Calculated properties

formula  symmetry  expt.  method  result
MgZn3S2Te2  Amm2  -  DFT (r2SCAN)  density ρ 4.526 g cm⁻³; nearest-neighbor distance averaged over all atoms 2.459 angstrom; a-axis lattice constant 4.110 angstrom; b-axis length 8.329 angstrom; unit cell dimension c 11.57 angstrom; avg. NN distance at the Zn site (4 neighbors) 2.509 angstrom
HfRh2Cu intermetallic  #123  -  DFT (r2SCAN)  density ρ 12.75 g cm⁻³; nearest-neighbor distance averaged over all atoms 2.703 angstrom; a-axis lattice constant 4.012 angstrom; unit cell dimension c 3.623 angstrom; avg. NN distance at the Cu site (12 neighbors) 2.748 angstrom
half-Heusler BiNiSc  -  a = 6.19 Å (half-Heusler (MgAgAs type), single crystal, X-ray diffraction)  DFT (PBEsol)  density ρ 8.855 g cm⁻³; nearest-neighbor distance averaged over all atoms 2.670 angstrom; a-axis lattice constant 6.167 angstrom; avg. NN distance at the Sc site (4 neighbors) 2.670 angstrom
PTeS2  #1  -  rVV10  density ρ 3.173 g cm⁻³; nearest-neighbor distance averaged over all atoms 2.242 angstrom; a-axis lattice constant 4.762 angstrom; b-axis length 6.078 angstrom; unit cell dimension c 8.803 angstrom; avg. NN distance at the P site (3 neighbors) 2.180 angstrom